Simulation summary

Q: What does r2SCAN+rVV10 give for α-SnO?
A: The atomic volume is 17 A^3/atom.
In experiments on SnO (P4/nmm), the volume is 17.46 Å³/atom (diffraction).

Q: What does r2SCAN meta-GGA give for Li2CaRh (Fm-3m, #225)?
A: The total magnetic moment per atom is 0.0 μ_B/atom.

Q: What does r2SCAN meta-GGA give for KTe (P63/mmc, #194)?
A: The calculated Kane energy parameter of the lowest vertical band-to-band transition is 0.82 eV.

Q: What does r2SCAN+rVV10 give for ZnSb2 (P42/ncm, #138)?
A: The density is 5.48 g/cm^3, the E_hull (compound itself excluded from the hull) is 126 meV/atom, the E_coh is 2.35 eV atom⁻¹ and the N(EF) is 0.19 per eV per atom.

Q: What does DFT (PBEsol) give for I2O5 (C2, #5)?
A: The atomic volume is 15 A^3/atom.

Task: estimate the PBEsol, of the electrons alone, at long wavelengths result for Na5Si(PO4)3 (R32, #155).
Answer: refractive index 1.604 and birefringence δ 0.007

Q: What does r2SCAN+rVV10 give for MoSe2 (P31m, #157)?
A: The total magnetic moment per atom is 0.0 μ_B/atom.

Task: estimate the HSE06 hybrid DFT result for LiSi2N3 (Cmc21, #36).
Answer: formation energy per atom -1.2 eV atom⁻¹

Q: What does r2SCAN+rVV10, from the optical spectrum give for HgTi2Si2N5 (P3m1, #156)?
A: The Drude plasma energy ħω_p is 4.13 eV.

Task: estimate the DFT (PBEsol) result for TaMo (P4/nmm).
Answer: phonon contribution to the resistivity at T = 300 K along the best-conducting axis 4.97 μΩ cm, maximum-to-minimum directional resistivity ratio 1.15 and line resistivity at 8 nm linewidth and 300 K (square cross-section) 14.4 μΩ cm

Q: What does an independent-particle absorption spectrum (r2SCAN+rVV10, shifted to HSE06's gap) give for KSn2Br5 (I4/mcm)?
A: The optical anisotropy Δn (589 nm) is 0.123, the index of refraction at 589 nm is 2.38 and the calculated optical absorption edge minus bandgap is 0.27 eV.

Task: estimate the HSE06 with spin-orbit coupling result for α-GaGeTe.
Answer: minimum direct gap minus fundamental gap from HSE06 with spin-orbit coupling 0.00 eV and HSE06 band gap reduction due to spin-orbit coupling 0.09 eV

Task: estimate the HSE06 hybrid DFT result for Ba2SrAsN (Cmcm, #63).
Answer: atomic volume 29 A^3/atom

Task: estimate the r2SCAN meta-GGA result for Tl2Pd5Se6 (P-3m1, #164).
Answer: formation energy per atom -0.4 eV atom⁻¹

Q: What does r2SCAN meta-GGA give for RbOs2P2 (I4/mmm, #139)?
A: The highest Γ-point phonon frequency without LO–TO splitting is 353 cm-1, the lowest optical phonon frequency is 69 cm-1 and the vibrational frequency of rubidium moving in phase with its own copies is 73 cm-1.

Q: What does r2SCAN meta-GGA give for B2SeS (P3m1)?
A: The me* is 0.47 m_e.

Task: estimate the r2SCAN+rVV10 result for Rb2PtP2 (Cmcm).
Answer: atomic volume 28 A^3/atom

Task: estimate the HSE06 hybrid DFT result for cubic SnTe.
Answer: calculated Eg^dir 0.17 eV
In experiments on it, the band gap is 0.18 eV (rock salt).

Q: What does r2SCAN meta-GGA give for K3Tl3As2 (Cmmm, #65)?
A: The total magnetic moment per atom is 0.0 μ_B/atom.

Q: What does PBE, for the best-conducting or the mean polarisation give for Na2PtIn (F-43m, #216) (wavelength: 633, thickness: 10)?
A: The energy of the lowest-lying plasmon mode for the most conducting or the mean polarization is 9.01 eV.

Q: What does HSE06 hybrid DFT give for CsAsO3 (Pma2, #28)?
A: The calculated band gap is 5.0 eV.

Task: estimate the r2SCAN+rVV10 result for Tl2MnVI6 (Fm-3m, #225).
Answer: formation energy per atom -0.7 eV atom⁻¹

Q: What does r2SCAN meta-GGA give for CaCu4In (F-43m)?
A: The density is 7.32 g/cm^3, the E_hull (compound itself excluded from the hull) is 22 meV/atom, the E_coh is 3.53 eV atom⁻¹ and the N(EF) is 0.45 per eV per atom.

Q: What does r2SCAN+D4 give for YTeBr (P21/m, #11)?
A: The smallest energy separation to the next band among states near the valence band maximum is 0.02 eV, the hole effective mass in the lightest direction is 0.38 m_e, the highest hole effective mass in any crystal direction is 8.84 m_e, the VB1–VB2 splitting at the VBM is 0.12 eV, the hole mass anisotropy ratio m*_max/m*_min in the layer plane is 3.7 and the smallest effective mass of holes parallel to the layers is 0.38 m_e.